Simulation summary

Zn₃Mo₂O₉ (space group P2₁/m) by an optimally tuned hybrid with spin-orbit coupling → calculated band-gap energy 5.39 eV
Be₅Te₃Se₂ (space group C2), temperature: 300, mass of: Se, mass: 127.6 by Boltzmann equation in r2SCAN+rVV10, with Se's mass set to 127.6 → κl,avg (300 K, BTE, r2SCAN, mass of one element modified) 54.14 W/m·K, maximum directional κL at 300 K from the r2SCAN phonon Boltzmann transport equation with one element's mass modified 54.56 W/m·K, minimum over directions of the lattice thermal conductivity κl at 300 K from r2SCAN Boltzmann transport with mass substitution on one element 53.86 W/m·K, lattice thermal conductivity anisotropy κ_max/κ_min at 300 K with one element's mass changed (BTE, r2SCAN) 1.01, r2SCAN BTE isotope-pure κph at T = 300 K, averaged over directions, with one element assigned a different mass 86.37 W/m·K, average phonon linewidth-to-frequency ratio at 300 K from the r2SCAN Boltzmann transport equation with the mass of one element modified 0.31 %
In6Se7 (space group P21/m) by r2SCAN+rVV10 → net magnetic moment μ 0.00 Bohr magnetons per atom
Gd₃Pd₄Si₄ (space group Immm) by r2SCAN → net magnetic moment μ 0.00 Bohr magnetons per atom
Sc5Sb4Te (space group Immm) by r2SCAN+rVV10 → plasma frequency ωp along a 3.01 eV, plasma frequency ωp along b 3.27 eV, c-axis plasma frequency 2.79 eV, ħω_p (largest principal component) 3.27 eV
L12 Fe₃Al (space group Pm-3m) by r2SCAN → mean linear thermal expansion coefficient at 300 K within the full quasi-harmonic approximation (r2SCAN) 11.7 ppm/K, fraction of the positive contribution to thermal expansion canceled by modes with negative Grüneisen parameters at 300 K (r2SCAN) 0.00 %; vs measured: Fe3Al (DO3, Fm-3m): linear thermal expansion coefficient 11.5 10⁻⁶/K (listed for Cr-containing Fe3Al (about 5% Cr, minor Mo, Nb, Zr, B))
Hf2Zn (space group I4/mmm) by r2SCAN → r2SCAN plasma frequency 4.33 eV, 300 K resistivity of 8-nm-wide square nanowires calculated with the r²SCAN functional 37.8 micro-ohm cm, phonon-limited resistivity at 77 K from the Ziman formula (r2SCAN) 5.84 micro-ohm cm, τ_Drude (300 K, r2SCAN) 8.4 fs, r2SCAN phonon-limited TCR at 300 K 0.350 % per K, maximum-to-minimum directional resistivity ratio from the r²SCAN functional 1.82
Fe₁₃Ge₂ (201) (space group C2/m) by r2SCAN → surface energy γ 2.28 J/m2
Co₇Pt₃ (space group C2/m) by r2SCAN → width of the energy window where the principal components of Re ε differ in sign 0.00 eV, chroma C* 2, L* 84, a* (redness/greenness) 1, color coordinate b* 2, lowest plasma energy ħω_p over all polarisations 5.52 eV
YAg₃ (space group I4/mmm) by r2SCAN → net magnetic moment μ 0.00 Bohr magnetons per atom
Zr₃Al (space group Pm-3m) by r2SCAN → volume per atom 21.0 Å³/atom; vs measured: volume 21.18 Å³/atom (diffraction)
NiTeO₄ (space group P2₁/c) by r2SCAN+U → mean free path at which the normalized cumulative κph reaches 0.5 at 300 K in r²SCAN+U BTE calculations 56.2 nm, four-phonon contribution to the total scattering rate of heat-carrying phonons at 300 K (BTE, r2SCAN+U) 4.0 %
Sr2W2N5 (space group C2/m), gap: HSE06, wavelength: 365, period: 100, width: 30, height: 150 by Meep, on r2SCAN → WGP extinction ratio at 365 nm 9.6 dB, wire-grid transmission for the passed polarisation at 365 nm 79 %
AgZn2GaS4 (space group I-42m) by HSE06 → HSE06 conduction-band complexity factor 1, HSE06 conduction-band effective mass in the light-mass direction 0.20 m₀, effective mass m* of electrons along the axis of largest mass from the HSE06 hybrid functional 0.21 m₀, minimum same-k energy spacing from the lowest conduction band to the next near the conduction band minimum in HSE06 1.33 eV, assured Fermi surface complexity factor for electrons from HSE06 1, assured conduction-band density of states effective mass at the HSE06 level 0.20 m₀
Zr₂Ni₁₂P₇ (space group P-6) by linear response in r2SCAN → electron-phonon interaction constant λ 0.25
La6WO12 (space group R-3) by r2SCANh → net magnetic moment μ 0.00 Bohr magnetons per atom